Simulation summary

B2PSb [R3m, No. 160]
functional: revTPSS
volume per atom: 14.7 Å3/atom

V4AuC2S [P-6m2, No. 187]
functional: MACE-MPA-0 (machine-learned potential)
C44: 61.79 GPa
VRH Poisson's ratio: 0.322
polycrystalline longitudinal sound velocity: 5.883 km/s
polycrystalline shear wave velocity: 3.015 km/s
Debye temperature derived from elastic moduli: 441.9 K

SrCd3O4 [Pm-3m, No. 221], on the lattice of SrCa3O4
functional: DFT-r2SCAN
remark: doubtful: the gap is so narrow that the bands may be crossed or inverted
theoretical Eg (direct): 0.555 eV

LaAl2B2 [P-3m1], on the lattice of LaAl2C2
functional: DFT-r2SCAN
intrinsic resistivity at 300 K: 16.7 μΩ·cm

SnNbAsO6 [P312, No. 149]
functional: SOGGA
effective mass of electrons: 0.90 mₑ

CsInCl2 [R-3m, No. 166], on the lattice of CsInBr2
functional: DFT-r2SCAN
remark: without LO-TO splitting
maximum zone-center phonon frequency (no LO-TO splitting): 118 1/cm

LiYSSe [R3m]
functional: PET-OMAD-S+D3(BJ) (machine-learned potential)
remark: without LO-TO splitting
maximum zone-center phonon frequency (no LO-TO splitting): 309 1/cm

MnP-type tungsten monophosphide, -2% biaxial strain in the (010) plane
functional: DFT-r2SCAN
largest P–ligand distance in the first coordination shell: 2.771 Å
strain along the (010) plane normal: 1.927 %

NbRuIrCo [Pmmm, No. 47]
functional: DFT-PBEsol
volume per atom: 13.5 Å3/atom

K2S2O5 [P21/m, No. 11], -1.5% biaxial strain in the (001) plane
functional: DFT-HSE06
unit cell dimension a: 6.889 Å
unit-cell edge length b: 6.102 Å
lattice constant c: 7.872 Å
theoretical density: 2.268 g/cc
mean nearest-neighbor separation: 1.758 Å
shortest bond length from K to its first coordination sphere: 2.688 Å
observed: K2S2O5 (P21/m): a = 6.921, b = 6.16, c = 7.537 Å (single crystal, 298 K, single-crystal X-ray diffraction, on the paper's own axes); unstrained K2S2O5 (P21/m): density = 2.3 g/cm³ (298 K)

Ag4CaSb2 [R-3m]
functional: DFT-PBEsol
frequency of the lowest Γ-point optical mode (negative values denote imaginary frequencies): 48.98 1/cm

MnGaGe [Fmmm, No. 69]
functional: DFT-HSE06
density of states within about 0.4 eV of the Fermi energy: 0.298 states/eV per atom
spin polarization near the Fermi level: -18.77 %
highest spin moment of any atom: 4.024 μB
observed: MnGaGe (Cu2Sb type, P4/nmm): ordered moment = 1.66 μB (for Mn, M(I) site)

Li3NbSe2Te2 [Cmm2, No. 35]
functional: DFT-HSE06
bulk elastic modulus: 9 GPa

Y6Pd2LiAg3 [I4mm, No. 107]
functional: DFT-PBEsol
volume per atom: 22.3 Å3/atom

MgAuIn [F-43m, No. 216]
functional: optPBE-vdW
formation energy from the elements: -0.41 eV/atom

Fe2AlGa3O8 [R-3m]
functional: v2-sregTM
remark: not the ground state
magnetization M: 0.57 μB/atom

Cu2HgSiSeS2Te [Cm], -1% uniaxial strain along [100]
functional: DFT-HSE06
theoretical band gap Eg: 1.20 eV

scandium orthoaluminate [P21/m, No. 11]
functional: DFT (LDA)
remark: without LO-TO splitting
maximum zone-center phonon frequency (no LO-TO splitting): 817 1/cm

HfCoGe2Si2 [R3m, No. 160]
functional: SevenNet-l3i5 (machine-learned potential)
formation energy from the elements: -0.32 eV/atom

L12 Ni3Fe, -2% uniaxial strain along [110]
functional: EAM (force field)
energy relative to the unstrained structure: 2.886 meV per atom
stress along the uniaxial loading direction (positive for tension): -4.356 GPa

InGa3As3N [Pm, No. 6], +1.2% uniaxial strain along [001]
functional: DFT-HSE06
energy relative to the unstrained structure: 1.183 meV per atom
stress along the uniaxial loading direction (positive for tension): 1.523 GPa

LaRuGeN [P4/nmm]
functional: DFT-HSE06
volume per atom: 17.3 Å3/atom

Sn3Mg3Se5Te [P3m1, No. 156]
functional: MACE-MPA-0 (machine-learned potential)
formation energy from the elements: -0.68 eV/atom

Ni2CuAl5 [Pm, No. 6]
functional: DFT-r2SCAN
volume per atom: 13.2 Å3/atom

Ti2AgZnGa2 [P-6m2, No. 187], at 12 GPa
functional: DFT-r2SCAN
theoretical band gap Eg: 0.00 eV

CoTeO [P4/nmm, No. 129]
functional: MACE-MPA-0 (machine-learned potential)
ω_max(Γ) of the simulation cell: 289.7 1/cm

Sr3In4 [Immm, No. 71]
functional: DFT-PBEsol
remark: doubtful: it relaxed to a cell whose proportions differ from the given one's by over 8%
volume per atom: 31.5 Å3/atom

Cs2CdGeS4 [I-4, No. 82]
functional: AM05
harmonic average of the effective mass of holes over crystal directions: 1.682 mₑ

zinc-blende mercury(II) sulfide
functional: r²SCAN+D3(BJ)
volume per atom: 25.8 Å3/atom
observed: volume = 25.05 Å³/atom (diffraction)

Ni4ZnSb [C2/m]
functional: DFT-PBEsol
bulk elastic modulus: 181 GPa

2H-vanadium(IV) sulfide
functional: rVV10
frequency of the lowest Γ-point optical mode (negative values denote imaginary frequencies): 28.90 1/cm

Mg2HgO3 [P4/nmm]
functional: DFT-PBEsol
volume per atom: 11.4 Å3/atom